Simulation summary

crystal, symmetry, case, experiment, functional, remark, result
hexagonal YAlO3, P63/mmc, -, -, MACE-MPA-0+D3(BJ) (machine-learned potential), -, energy relative to the Pm-3m structure -1.98 meV/atom
GaB5N6, P-62m, -2.4% equibiaxial strain in (11-20), -, GFN1-xTB (tight binding), doubtful: it relaxed to a cell whose proportions differ from the given one's by over 8%, "hole mass (harmonic mean over directions) 1.048 m_e; energy relative to the unstrained cell 10.81 meV/atom; mean in-plane stress, positive in tension -7.030 GPa"
Al3Ga2P3Sb2, R3m, -, -, DFT (r2SCAN), doubtful: the gap is so narrow that the bands may be inverted, hole mass (harmonic mean over directions) 0.198 m_e
Na2BaMgPNO8, P3, uniaxial [11-20] strain of +3.6%, -, PBE0@PBE, -, theoretical band gap 7.04 eV
Ba2LaRuO6, C2/m, at 5 GPa, -, MACE-MPA-0 (machine-learned potential), -, enthalpy relative to the R-3 structure -0.110 meV/atom
HfZrTiN3, P3m1, +0.5% biaxial strain in the (0001) plane, -, SCAN, -, density of states within about 0.2 eV of the Fermi level 0.333 states/eV per atom
Pb4SSe2Te, C2/m, uniaxial [010] strain of -1%, -, DFT-PBE, -, theoretical smallest direct gap 0.391 eV
ScB5N6, R32, 0.5 GPa, -, PBE+D3(BJ), -, lattice constant a 4.622 Å; lattice constant c 18.19 Å; density 2.710 g/cm³; mean distance to the nearest neighbour 1.507 Å; shortest distance from N to its first shell of neighbours 1.382 Å; longest distance from N to its first shell of neighbours 1.542 Å
Al3PAs2, Cm, -, -, DFT-PBEsol, doubtful, electron effective mass 0.31 m_e
VTiSi, F-43m, -, -, SevenNet-l3i5 (machine-learned potential), doubtful: the cell is unstable against strain in DFT, elastic constant C11 126.1 GPa; elastic constant C12 123.9 GPa; elastic constant C44 -19.15 GPa
As2O5, Fdd2, +2.4% equibiaxial strain in (100), unstrained As2O5 (P212121): volume = 12.07 Å³/atom (diffraction), MACE-MPA-0 (machine-learned potential), -, volume 17.3 Å³/atom
Si4GeSn3, Cm, uniaxial [100] strain of -2%, -, DFT (r2SCAN), -, longest distance from Si to its first shell of neighbours 2.597 Å; mean transverse strain 0.436 %
MgMn2Ga7Sn2, C2/c, -, -, DFT-PBE, -, magnetic moment 0.00 μB/atom
BaMgTi2O6, Pmm2, -, -, rSCAN, doubtful, electron effective mass 1.07 m_e
Te, Pmc21, -, Te (P3121): band gap = 0.33 eV (0 K), r2SCAN+rVV10, -, theoretical band gap 0.00 eV
Sc5In2N7, C2/m, -1.5% equibiaxial strain in (001), -, DFT (r2SCAN), -, "energy relative to the unstrained cell 8.163 meV/atom; mean in-plane stress, positive in tension -7.170 GPa"